## ScSb in P63/mmc, started as wurtzite
DFT-PBEsol results
volume: 30.5 Å³/atom
expt.: ScSb (Fm-3m): volume 24.87 Å³/atom (diffraction)

## Co5Ni2Ge4 in P3m1
MACE-MPA-0 (machine-learned potential) results
bulk modulus: 163 GPa

## krypton (Kr) in P6₃/mmc, under 2 GPa
DFT (LDA) results
hole mass (harmonic mean over directions): 1.173 m_e

## NbWMoSe₆ in P3m1
rVV10 results
bulk modulus: 50 GPa

## hafnium sesquioxide (Hf₂O₃) in C2/m, +1.5% axial strain along [010] at fixed cross-section
DFT-PBEsol results
calculated band gap: 0.00 eV

## C₉H₅N in P1̄, -1.5% (010) biaxial strain
r2SCAN+D3(BJ) results
longest distance from H to its first shell of neighbours: 1.086 Å
strain normal to the (010) plane: 0.447 %

## CoPt₂ in Immm, udud magnetic order
PBEsol+SOC results
density of states within about 0.4 eV of the Fermi level: 1.348 states/eV per atom
largest spin moment on one atom: 1.788 μB
largest orbital moment on one atom, in size: 0.046 μB
energy relative to the parallel start: 58.30 meV per Co atom

## Sc₈AsP₅Se₂ in Immm
DFT-PBEsol results
formation energy: -1.62 eV/atom

## LaY₂RhPd₂Sn₃ in Amm2
DFT-r2SCAN results
density of states within about 0.2 eV of the Fermi level: 0.464 states/eV per atom

## BeCu₂I₄ in I4̄2m
DFT (LDA) results
volume: 27.1 Å³/atom

## K₂HgSiSe₄ in I4̄2m, lattice fixed to that of K₂HgGeSe₄
DFT (LDA) results
hole mass (harmonic mean over directions): 0.972 m_e

## FeRu2 in I4/mmm
DFT-r2SCAN results
density of states within about 0.4 eV of the Fermi level: 0.932 states/eV per atom
largest spin moment on one atom: 2.925 μB

## ordered Pt₃In₀.₅Al₀.₅ in P4/mmm
SG4 results
density of states within about 0.2 eV of the Fermi level: 0.709 states/eV per atom

## TiV₃C₃ in R3m
PET-MAD-S 1.6 (machine-learned potential) results
volume: 10.2 Å³/atom

## Mn3Fe7Ni2Pd2 in P4mm
SevenNet-0 (machine-learned potential) results
formation energy: 0.00 eV/atom

## Y2Au5P2 in P4/mmm
DFT-PBEsol results
bulk modulus: 121 GPa

## LaO₂ in Fm3̄m
DFT-r2SCAN results
volume: 15.7 Å³/atom

## CoNiAgCu in Pmm2
EAM (force field) results
volume: 13.1 Å³/atom

## In4P2BiSb in Pm, Pm order with 83% unlike pairs
PET-MAD-S 1.6 (machine-learned potential) results
volume: 30.7 Å³/atom

## Hf₂ZrScNb₄ in Cmm2, 67% unlike-species pairs, Cmm2 ordering
PET-OMAD-S (machine-learned potential) results
energy relative to the Cmm2 order with 0% unlike pairs: 0.065 meV/atom

## Y₃Au₂Ag₃ in P6̄2m, +2% uniaxial strain parallel to [112̄0]
DFT-r2SCAN results
volume: 22.8 Å³/atom

## Ca₄Au₂S in P2₁/m
DFT-r2SCAN results
volume: 29.4 Å³/atom

## TaPd7 in Fm-3m
PET-OMat-S (machine-learned potential) results
volume: 15.4 Å³/atom

## Cs₂KRhCl₆ in Fm3̄m
DFT-PBEsol results
electron effective mass: 0.83 m_e

## Ta3MoSe6Te2 in Pmm2
rev-vdW-DF2 results
volume: 23.0 Å³/atom

## ordered In₁.₅Al₀.₅O₃ in Cmc2₁
DFT-r2SCAN results
formation energy: -2.16 eV/atom

## Cs₂RbFeF₆ in I4/m, ferromagnetic order
DFT (LDA) results
largest spin moment on one atom: 4.110 μB

## In₄PAs₂Sb in P4̄m2
DFT-r2SCAN results
volume: 29.3 Å³/atom

## RhCo₃Ni₂Ga₆ in I4/mmm, -3% (110) biaxial strain
DFT-PBEsol results
remark: doubtful: the cells may be in different spin or electronic states, so their differences needn't come from the stated change
density of states within about 0.4 eV of the Fermi level: 0.568 states/eV per atom

## KRuO₃ in Pm3̄m
SG4 results
Poisson's ratio (Hill average): 0.265
longitudinal speed of sound in a polycrystal: 7.685 km/s
transverse speed of sound in a polycrystal: 4.345 km/s
elastic Debye temperature: 637.2 K

## Lu₉Al₃SO₂ in P3̄m1
DFT-HSE06 results
calculated band gap: 0.00 eV

## BaHfAsPO₈ in Cm
HSE06+BSE results
binding energy of the lowest direct exciton: 1.602 eV
energy of the lowest bright exciton: 4.925 eV
refractive index at 589 nm with excitons: 1.807